PET-OMat-S (machine-learned potential) predicts that As4 C1 Mo1 Ti4 (P3m1, no. 156) has a volume of 16 Å³/atom. DFT-PBE predicts that As4 Cs1 Fe4 Rb1 (Cmmm, no. 65) (ε_biax = -1.2% in the (100) plane) has a volume of 21 Å³/atom. DFT-PBE gives β-tin silicon (I4_1/amd, no. 141) a volume of 15 Å³/atom. Experiment gives Si (Fd-3m) a volume of 20.02 Å³/atom (298 K, diffraction). SCAN gives rock-salt ScS (Fm-3m) a volume of 18 Å³/atom. Measurements on ScS (Fm-3m) find a volume of 17.23 Å³/atom (diffraction). PBE+D4 gives gray As (R-3m) (-2.4% uniaxial strain along [1-100]) a volume of 21 Å³/atom. Measurements on unstrained As (R-3m) find a volume of 21.33 Å³/atom (78 K, diffraction). rev-vdW-DF2 predicts that S1 Se5 Sn3 (P3m1, no. 156) has a volume of 26 Å³/atom. DFT-PBEsol predicts that w-boron nitride (ε_biax = -0.8% in the (10-10) plane) has a volume of 6 Å³/atom. In the lab, unstrained BN (F-43m) shows a volume of 5.91 Å³/atom (diffraction). rVV10 gives α-SnO (P4/nmm) a volume of 19 Å³/atom. Measurements on it find a volume of 17.46 Å³/atom (diffraction). DFT (r2SCAN) gives MgCdHg3Te5 (Imm2) a volume of 35 Å³/atom. SevenNet-l3i5 (machine-learned potential) predicts that stannite-type CFTSe has a volume of 24 Å³/atom. DFT (r2SCAN) gives hexagonal lithium antimonide (P6_3/mmc, no. 194) (under 1.5 GPa pressure) a volume of 19 Å³/atom. As measured, Li3Sb (P63/mmc) at ambient pressure has a volume of 19.88 Å³/atom (diffraction). DFT (LDA) predicts that TaNbRu6 (P4/mmm) (+1.6% biaxial strain in the (001) plane) has a volume of 14 Å³/atom. MACE-MPA-0 (machine-learned potential) gives Ge2 Hf1 O8 Zr1 (I-4, no. 82) (ε_biax = +1% in the (100) plane) a volume of 11 Å³/atom. DFT (LDA) predicts that zinc-blende SnGe has a volume of 28 Å³/atom. CHGNet 0.3.0 (machine-learned potential) gives calcium stannate (R3m, no. 160) (under 8 GPa pressure) a volume of 13 Å³/atom. Experiment gives CaSnO3 (Pm-3m) at ambient pressure a volume of 10.97 Å³/atom (diffraction). DFT-PBEsol predicts that copper cobalt tin selenide (I-42m, no. 121) (ε_biax = +2.4% in the (110) plane) has a volume of 22 Å³/atom. Experimentally, unstrained Cu2CoSnSe4 (I-42m) has a volume of 22.72 Å³/atom (diffraction). DFT-PBEsol gives MgAgZn2 (Fm-3m) (at 8 GPa) a volume of 15 Å³/atom. rigid-ion Morse (force field) gives Ca2 Cu1 Fe1 O4 (P4/mmm, no. 123) (ε_biax = +3.6% in the (001) plane) (remark: doubtful: it relaxed to a cell whose proportions differ from the given one's by over 8%) a volume of 12 Å³/atom. PET-OMAD-S (machine-learned potential) gives rock-salt sodium bromide (Fm-3m, no. 225) a volume of 26 Å³/atom. When NaBr (Fm-3m) is measured, the volume is 26.65 Å³/atom (305 K, diffraction). PBE+D3 gives cubic cesium germanium iodide a volume of 44 Å³/atom. Experiment gives CsGeI3 (R3m) a volume of 42.79 Å³/atom (293 K, diffraction). rVV10 gives ZrS3 (P21/m) a volume of 21 Å³/atom. GFN1-xTB (tight binding) gives Al1 As2 Ga2 P1 (Imm2, no. 44) (ε_[001] = +1.2%, uniaxial) a volume of 23 Å³/atom. DFT-PBE gives TaVO5 (Pm) a volume of 13 Å³/atom. When TaVO5 (Pnma) is measured, the volume is 16.19 Å³/atom (diffraction). DFT-PBEsol gives Au5In (Pmm2) a volume of 18 Å³/atom.